Simulation summary

hexagonal CsLiO (P63/mmc) | optB88-vdW | B0: 43 GPa
cubic copper (Cu) (Fm-3m) | GGA-PBEsol | B0: 166 GPa [expt.: bulk modulus = 140 GPa (293 K, soft)]
zinc-blende CdSe (F-43m) | PET-OMAD-S+D3(BJ) (machine-learned potential) | B0: 56 GPa [expt.: CdSe (wurtzite, P63mc): bulk modulus = 53 GPa]
orthorhombic Ta2NbSi6 (C222) | MACE-MPA-0 (machine-learned potential) | B0: 247 GPa
BiSbS3 (R3m) | PET-MAD-S 1.6+D3(BJ) (machine-learned potential) | B0: 40 GPa
tetragonal Ga3P2Sb (I-4m2), on the lattice of Ga3As2Sb | PET-OMAD-S (machine-learned potential) | B0: 44 GPa
ZrTe2 (P-3m1) | DFT-LDA | B0: 38 GPa
Sr2TiNbO6 (P4/mmm) | MACE-MPA-0 (machine-learned potential) | B0: 173 GPa
hexagonal ordered Ta0.8Nb0.2N (P-6m2) | r²SCAN | B0: 355 GPa
rhombohedral YTiAl2O6 (R3) | MACE-MPA-0 (machine-learned potential) | B0: 184 GPa
hexagonal LaIr3GeSi (P63/mmc) | PET-OMat-S (machine-learned potential) | B0: 184 GPa
orthorhombic Cu3NbTe2S2 (Cmm2) | MACE-MPA-0+D3(BJ) (machine-learned potential) | B0: 42 GPa
wurtzite gallium mononitride (P63mc) | GGA-PBE | B0: 171 GPa [expt.: bulk modulus = 188 GPa (hexagonal)]
wurtzite aluminium arsenide | SCAN | B0: 77 GPa [expt.: AlAs (zincblende, F-43m): bulk modulus = 77 GPa]
hcp elemental ruthenium (P63/mmc), at 4 GPa | GGA-PBEsol | B0: 370 GPa [expt.: Ru (P63/mmc) at ambient pressure: bulk modulus = 320.8 GPa (298 K, isothermal)]
orthorhombic CdZnSn4O10 (Amm2) | MACE-MPA-0 (machine-learned potential) | B0: 131 GPa
orthorhombic ZrSbH3 (Cmcm) | PET-OMat-S (machine-learned potential) | B0: 74 GPa
W3MoGe2Si6 (C2/m) | PET-OMat-S (machine-learned potential) | B0: 200 GPa
orthorhombic FePtNi6 (Pmm2) | PET-OMat-S (machine-learned potential) | B0: 190 GPa
wurtzite Si0.5Ge0.5 (P63mc) | DFT-LDA | B0: 86 GPa
cubic strontium monosulfide (SrS) (Fm-3m), on the lattice of SrSe | PET-MAD-S 1.6+D3(BJ) (machine-learned potential) | B0: 36 GPa [expt.: unstrained SrS (Fm-3m): bulk modulus = 58 GPa (powder)]
hexagonal TaVSi4 (P6222) | PET-OMat-S (machine-learned potential) | B0: 178 GPa
pyrite-type CdSe2 (Pa-3) | PET-MAD-S 1.6 (machine-learned potential) | B0: 52 GPa
LuGaAl2S6 (R3) | PET-MAD-S 1.6 (machine-learned potential) | B0: 91 GPa
NbV3Si4 (Pmmm) | PET-OMat-S (machine-learned potential) | B0: 167 GPa
tetragonal Ba2BiVO6 (P4/mmm) | CHGNet 0.3.0 (machine-learned potential) | B0: 105 GPa
NbRh3 (Pm-3m) | GGA-PBEsol | B0: 283 GPa
trigonal ordered In0.5Al0.5N (P3m1) | PET-OMat-S (machine-learned potential) | B0: 148 GPa
bcc elemental chromium | GGA-PBE | B0: 268 GPa [expt.: bulk modulus = 160 GPa (298 K)]
In2Ga3AlSb6 (Pmm2) | PET-MAD-S 1.6 (machine-learned potential) | B0: 46 GPa
tetragonal Ni5Hg4Ga (P4/m) | PET-OMat-S (machine-learned potential) | B0: 118 GPa
cubic CsSe2O6 (Fd-3m) | MACE-MPA-0 (machine-learned potential) | B0: 100 GPa